At the rev-vdW-DF2 level, Sb2STe2 (space group P2/m, No. 10) (+2% strain applied along the [010] axis) shows an optical reflectance for 589 nm light of 71.00 %, a refractive index at 589 nm of 4.019, an optical extinction coefficient at a wavelength of 589 nm of 5.499, a refractive index at 193 nm of 1.354 and an optical extinction coefficient at a wavelength of 193 nm of 1.398.
At the HSE level, Fr2Ni2Br3Cl3 (space group R-3m, No. 166) (with the lattice vectors of Fr2Pd2Br3Cl3) shows a net magnetic moment μ of 0.4 μB per atom.
At the PET-OMAD-S (machine-learned potential) level, Pb2ZnSnTe4 (space group R3m, No. 160) (remark: without LO-TO splitting) shows a maximum zone-center phonon frequency (no LO-TO splitting) of 139 cm⁻¹.
According to PET-OMat-S (machine-learned potential), Ru3CoPt2Ni2 (space group Pmmm, No. 47) has a ΔH_f of 0.1 eV per atom.
At the DFT-LDA level, CrIr7 (space group Fm-3m, No. 225) shows a stiffness matrix element C44 of 290.1 GPa, a max. atomic spin moment m_s of 1.204 μB, a magnetocrystalline anisotropy per atom (positive favours an easy axis over an easy plane) of 0.000 meV per atom, a MAE density (easy axis if positive) of 0.000 MJ/m³, a m_L (most magnetic element) of 0.041 μB and a Hill-averaged Poisson ratio of 0.234.
Experiment gives unstrained MgSiO3 (R-3) a volume of 8.75 Å³/atom (diffraction). According to HSE, akimotoite (MgSiO3) (space group R-3) (-3% uniaxial strain along [1-100]) has an average volume per atom of 9 Å3/atom.
At the PET-OMat-S (machine-learned potential) level, cobalt digermanide (space group Cmce, No. 64) shows a B_0 of 123 GPa.
According to rev-vdW-DF2, Mg2HfZrN4 (space group P2/m, No. 10) (biaxially strained by +1% in the (001) plane) has a calculated E_g^dir of 1.298 eV.
According to MACE-MPA-0 (machine-learned potential), MnSbS2Br (space group C2/m, No. 12) (-3% biaxial strain in (001), no Poisson relaxation) has a strain energy per atom of 12.44 meV per atom and an average of the two in-plane principal stresses (tension taken as positive) of -2.911 GPa.
According to HSE, Cu2ZnTiS4 (space group Pmn21) has a calculated energy band gap of 2.0 eV.
At the r²SCAN level, PbGe14Si (space group P3m1, No. 156) (P = 2 GPa) shows a ΔV/V_0 of -2.748 %.
At the HSE level, MnFe5GeGa (space group Amm2, No. 38) (+1.5% strain along [010], no Poisson relaxation) shows a net magnetic moment μ of 2.3 μB per atom.
According to GGA-PBEsol, CsSrSb (space group P6_3/mmc, No. 194) (remark: doubtful) has an orientationally averaged electronic relative permittivity ε_r,∞ of 9.927 and an isotropically averaged refractive index n(λ → ∞) of 3.151.
At the HSE level, PbMg2Se2Te (space group Immm, No. 71) shows an average electron effective mass of 0.30 m₀.
According to rVV10, C7H3ClN2O2 (space group P-1, No. 2) (remark: doubtful) has an average electron effective mass of 7.44 m₀.
According to GGA-PBEsol, Ta6NbMo5 (space group Immm, No. 71) has a min. optical phonon freq. at Γ (imag. as negative) of 114.3 cm⁻¹.
At the r²SCAN level, Ti2ScN (space group R-3m, No. 166) shows an average volume per atom of 15 Å3/atom.
According to r²SCAN, In3Al2As2Sb3 (space group Cm, No. 8) (biaxially strained by +1% in the (001) plane) has an average volume per atom of 30 Å3/atom.
At the DFT-LDA level, Ge4SeTe3 (space group Pm, No. 6) (+1.6% strain along [100], no Poisson relaxation) (remark: doubtful: the cells may differ in a second way, such as a distortion that only some of them made, so their differences needn't come from the stated change) shows an average electron effective mass of 0.19 m₀.
At the v2-sregTM level, Cd3HgS4 (space group Amm2) (+1.5% biaxial strain in the (010) plane) shows a calculated energy band gap of 0.9 eV.
At the vdW-DF-C09 level, BaPbHgO2Br2 (space group Cm, No. 8) shows a calculated energy band gap of 2.6 eV.
At the r²SCAN level, In4NSb3 (space group R3m, No. 160) (P = 3 GPa) shows a lattice parameter a of 4.281 Å, a unit-cell parameter c of 42.94 Å, a density of 6.128 g/cm³, a nearest-neighbor distance averaged over all atoms of 2.549 Å, a smallest first-neighbour distance of antimony of 2.718 Å and a longest center-to-vertex distance in the Sb coordination polyhedron of 2.806 Å.
According to r²SCAN+rVV10, C6H23N3NiO7Te (space group P-1, No. 2) has a ΔH_f of -0.5 eV per atom.
At the GGA-PBEsol level, ScCu7O12 (space group Im-3, No. 204) shows an average DOS within approximately ±0.4 eV of the Fermi level of 0.433 states/eV per atom.
At the r²SCAN+SOC level, Nb8Al (space group I4/mmm, No. 139) shows an average volume per atom of 18 Å3/atom.
According to PBEsol+SOC, Ni7Ag2 (space group P-62m, No. 189) has an average DOS within approximately ±0.2 eV of the Fermi level of 1.794 states/eV per atom, a max. atomic spin moment m_s of 0.726 μB and a max. abs. orbital moment on a single atom of 0.071 μB.
At the PBE0-1/3 level, Cd6S2Se3Te (space group Cm, No. 8) (+1.6% biaxial strain in (001), no Poisson relaxation) shows a calculated E_g^dir of 2.404 eV.
Measurements on PbO (Pbcm) find a volume of 19.22 Å³/atom (diffraction). According to rev-vdW-DF2, β-PbO (space group Pbcm) has an average volume per atom of 20 Å3/atom.
At the TM level, W4Te7S (space group Pm, No. 6) (biaxially strained by +1.5% in the (001) plane) shows an average DOS within approximately ±0.4 eV of the Fermi level of 0.290 states/eV per atom.
According to GAM, CsAs4N3O6 (space group P6/mmm, No. 191) ([1-100]–[11-20] shear strain: +5.4%) has an average electron effective mass of 0.46 m₀.
According to r²SCAN, Na2Li2MoO4 (space group C2/m, No. 12) has a density of 3.548 g/cm³, a nearest-neighbor distance averaged over all atoms of 2.028 Å, a lattice parameter a of 10.70 Å, a b of 3.196 Å, a unit-cell parameter c of 7.631 Å and a cell angle beta (conventional cell) of 128.0 °.
According to PBEsol+DMFT, TiNiFe2Ir2Al2 (space group P-4m2) (remark: not the ground state) has a calculated energy band gap of 0.0 eV.